Computed values

compound	space group	system	functional	remark	result	experimental value
SiO2	#33	(100) surface plane, thickness t = 5.1 Å	DFT (PBE)	-	specific surface energy 0.67 J/m^2	SiO2 (amorphous): mean surface energy 0.26 J/m² (siloxane (Si-O-Si) surface)
SiGeC2	P-4m2	(100) surface, 7.9 Å film, hydrogen-capped	DFT-LDA	doubtful: it includes the strain energy of another functional's geometry	surface energy referenced to the bulk and molecular H2 -0.331 J/m^2	-
rock-salt LiF	-	-	DFT (PBE)	-	cell volume per atom 8.4 Å^3/atom	volume 8.17 Å³/atom (diffraction)
HfZrC2	P4/nmm	(100) surface, 9.8 Å film	DFT (PBE)	-	vacuum work function 3.38 eV	-